Simulation summary

DFT (PBEsol) gives V5C2N3 (space group R-3m) (on the lattice of Nb5C2N3) a density of states N(E) averaged over approximately E_F ± 0.2 eV of 1.067 states/eV per atom, a spin polarization near E_F of 42.02 % and a maximum site-projected spin moment of 1.054 μ_B.
PET-OMat-S (machine-learned potential) predicts that the Co-Ag-Al compound CoAgAl2 (space group P4/mmm) has an average volume per atom of 14 Å3/atom.
DFT (PBEsol) gives cadmium mercury sulfide (CdHg2S3) (space group Imm2) (remark: doubtful) a VRH shear modulus G of 15.74 GPa, a VRH Young's modulus of 43.46 GPa, a Poisson's ratio (Voigt–Reuss–Hill average) of 0.381, a polycrystalline longitudinal sound velocity of 3.497 km/s, a polycrystalline transverse sound velocity of 1.536 km/s and an elastic Debye temperature θ_D of 175.9 K.
DFT (PBE) gives zirconium tin sulfide (ZrSn3S8) (space group R-3m) (+1.6% uniaxial strain along [0001], other dimensions held) a calculated energy band gap of 0.6 eV.
DFT (PBE) gives ZrFePdSi2 (space group I-4m2) a density of states N(E) averaged over approximately E_F ± 0.2 eV of 0.550 states/eV per atom.
In experiments on Cu3NbSe4 (P-43m), the band gap is 2.14 eV (powder, optical absorption). PBE+D3(BJ)-ATM gives sulvanite-type Cu3NbSe4 a calculated energy band gap of 1.3 eV.
DFT (PBEsol) gives Ge3Si2 (space group R-3m) (remark: doubtful: the gap is so narrow that the bands may be inverted) a reciprocal of the direction-averaged inverse hole effective mass of 0.109 m₀.
DFT-LDA predicts that beryllium cobalt oxide (BeCo3O4) (space group P3m1) (on the lattice of BeMg3O4) has a calculated energy band gap of 0.0 eV.
r2SCAN meta-GGA gives HfSiC2 (space group R3m) (remark: doubtful) a reciprocal of the direction-averaged inverse hole effective mass of 1.374 m₀.
DFT (PBEsol) predicts that indium gallium antimonide (In3Ga2Sb5) (space group R3m) has a cell parameter a of 4.497 Å, a lattice parameter c of 55.19 Å, a mass density of 5.632 g cm⁻³, a ⟨d_NN⟩ of 2.719 Å, a shortest In–X distance (X in the first shell) of 2.786 Å and a first-shell In bond distance (max.) of 2.821 Å.
r2SCAN meta-GGA predicts that anti-NiAs-type NbN (+1.6% uniaxial strain along [1-100], other dimensions held) has a ⟨d_NN⟩ of 2.242 Å, a shortest Nb–X distance (X in the first shell) of 2.242 Å and a first-shell Nb bond distance (max.) of 2.248 Å.
r2SCAN meta-GGA gives barium lead titanium oxide (BaPbTi2O6) (space group P4/mmm) (on the lattice of BaPbZr2O6) (remark: doubtful) a reciprocal of the direction-averaged inverse hole effective mass of 1.655 m₀.